Q: What does revPBE+D3(BJ) give for the (010) surface plane of Ba-Bi compound Ba2Bi3 (Immm, no. 71) (3.9-Å-thick slab)?
A: The work function Φ is 4.11 eV.

Q: What does DFT (LDA) give for α-aluminum (111) (16.2-Å-thick slab)?
A: The work function Φ is 4.21 eV.
In the lab, it shows a work function of 4.25 eV (fcc, (111) face).

Task: estimate the DFT-PBEsol result for titanium(III) oxyfluoride (0001) (R-3m, no. 166) (17.3-Å-thick slab).
Answer: work function Φ 4.03 eV

Q: What does DFT-PBE give for a thin (101)-oriented layer of calcium cobalt arsenide CaCo2As2 (thickness ≈ 11 Å, indices referred to the ordered cell) (remark: doubtful)?
A: The work function Φ is 4.51 eV.